Calculations on orthorhombic ordered Mg0.5Hg0.5Se (space group Pmn21) with DFT-HSE06 yield a ΔEf of -0.8 eV atom⁻¹.

Calculations on tetragonal Co2IrSi3 (space group P4/mmm) with DFT-r2SCAN yield a ρ of 9.672 g cm⁻³, an average distance from each atom to its closest neighbor of 2.399 Å, an a-axis length of 2.861 Å, a unit cell dimension c of 8.268 Å and a mean Co-site bond distance (CN = 8) of 2.389 Å.

When unstrained SiP (Cmc21) is measured, the volume is 20.64 Å³/atom (293 K, diffraction). Calculations on SiP (space group P-3m1) (-2% biaxial strain in the (0001) plane) with r2SCAN+D3(BJ) yield a V/N of 20 Å3/atom.

Calculations on cubic MnCo2Ge (space group Fm-3m) with HISS (remark: doubtful) yield a V/N of 14 Å3/atom.

When unstrained TaNO (P21/c) is measured, the volume is 10.76 Å³/atom (diffraction). Calculations on anatase-type TaNO (biaxial ε∥ = -4.5%, (001) plane) with DFT-r2SCAN yield a V/N of 13 Å3/atom.

With DFT-PBEsol, we obtain for rhombohedral Ba3Lu4O9 (space group R-3) (remark: without LO-TO splitting) a highest optical phonon frequency at Γ of 690 cm⁻¹.

With OFR2, we obtain for Y2TaNbSi2 (space group P-4m2) a V/N of 20 Å3/atom.

With rMS-RPBEl, we obtain for Sc6Bi2SbS3 (space group C2/m) (+1.6% uniaxial strain along [010]) a V/N of 22 Å3/atom.

Calculations on orthorhombic BaIn2Te4 (space group Cccm) with PET-OMAD-S (machine-learned potential) yield a ΔEf of -0.7 eV atom⁻¹.

Calculations on orthorhombic MnPt2 (space group Immm) with AM05 (remark: not the ground state; doubtful: it includes the strain energy of another functional's geometry) yield a ΔEf of -0.2 eV atom⁻¹.

Calculations on cubic AgZnGe (space group F-43m) with vdW-DF3-opt1 yield a DOS within ~0.2 eV of EF of 0.340 states/eV per atom and a mean Fermi velocity ⟨vF⟩ of 10.71 10⁵ m/s.

Calculations on Mg4SSe3 (space group R3m) with DFT-PBEsol (remark: without LO-TO splitting) yield a highest optical phonon frequency at Γ of 364 cm⁻¹.

With DFT-HSE06, we obtain for Si3Ge3N8 (space group R-3m) (on the lattice of Zr3Si3N8) (remark: without LO-TO splitting) a highest optical phonon frequency at Γ of 737 cm⁻¹.

Calculations on tetragonal Sc2HfAg (space group P4/mmm) with DFT-PBEsol yield a Debye temperature (elastic) of 284.0 K.

With DFT-r2SCAN, we obtain for monoclinic AuAsTe4 (space group C2/m) (-0.75% uniaxial strain parallel to [100]) a V/N of 27 Å3/atom.

Calculations on tetragonal Cu2CoBr4 (space group I-42m) with DFT-r2SCAN (remark: doubtful: two programs disagree under PBEsol) yield an effective mass of electrons of 4.73 m_0.

With MACE-MPA-0 (machine-learned potential), we obtain for rhombohedral LuAl3O6 (space group R3) a ΔEf of -3.3 eV atom⁻¹.

Calculations on tetragonal ordered Mo2Si0.75Ge0.25 (space group P422) with r2SCAN-L yield a ΔEf of -0.2 eV atom⁻¹.

Calculations on monoclinic CdPb3Sn2Se4Te2 (space group C2) with DFT (LDA) (remark: doubtful: it includes the strain energy of another functional's geometry) yield a ΔEf of -0.4 eV atom⁻¹.

Calculations on trigonal ReFePd (space group P3m1) with DFT-PBEsol (remark: not the ground state; doubtful) yield a Debye temperature (elastic) of 420.4 K.

Calculations on hexagonal Ti2PtAgAl2 (space group P-6m2) with DFT (LDA) yield a DOS within ~0.2 eV of EF of 0.825 states/eV per atom.

Calculations on YPdZn2Al (space group Imm2) with DFT-r2SCAN yield a Debye temperature (elastic) of 252.6 K.

Experimentally, unstrained V2O3 (R-3c) has an ordered moment of 1.2 μB (for V). Calculations on corundum-type vanadium sesquioxide (biaxial ε∥ = -3.6%, (10-10) plane) with DFT-PBEsol yield a DOS within ~0.2 eV of EF of 0.445 states/eV per atom, a degree of spin polarisation around EF of 43.42 % and a largest local spin magnetic moment μ_spin of 0.820 μB.

Calculations on trigonal YAsO2S (space group P3m1) with DFT-PBEsol yield a V/N of 15 Å3/atom.

Calculations on LuSeCl (space group F-43m) with DFT-r2SCAN yield a direction-averaged hole mass mh (harmonic mean) of 0.624 m_0 and a median optical transition energy of 6.466 eV.

When unstrained SiO2 (C2221) is measured, the volume is 15.08 Å³/atom (diffraction). With PET-OMAD-S+D3(BJ) (machine-learned potential), we obtain for orthorhombic tridymite (SiO2) (space group C2221) (-0.8% uniaxial strain along [100]) a V/N of 14 Å3/atom.

With MACE-MPA-0 (machine-learned potential), we obtain for trigonal Ga4In2PSb5 (space group P3m1) (+2.4% biaxial strain in (11-20), no Poisson relaxation) a lowest zone-center optical phonon frequency (negative if imaginary) of 25.45 cm⁻¹.

With MACE-MPA-0 (machine-learned potential), we obtain for hexagonal CaCdSn (space group P63mc) a lowest zone-center optical phonon frequency (negative if imaginary) of 64.36 cm⁻¹.

Calculations on tetragonal BaHfN2 (space group P4/nmm) with DFT-HSE06 (remark: without LO-TO splitting) yield a highest optical phonon frequency at Γ of 726 cm⁻¹.

Calculations on trigonal antimony telluride (space group P-3m1) with B3LYP yield a computed min. direct gap of 1.143 eV.

With HSE06+D3(BJ), we obtain for triclinic CH2N4 (space group P1) (at a pressure of 4 GPa) a computed min. direct gap of 6.898 eV.

Calculations on orthorhombic OsPSb (space group Pmn21) with DFT-PBEsol yield an effective mass of electrons of 0.61 m_0.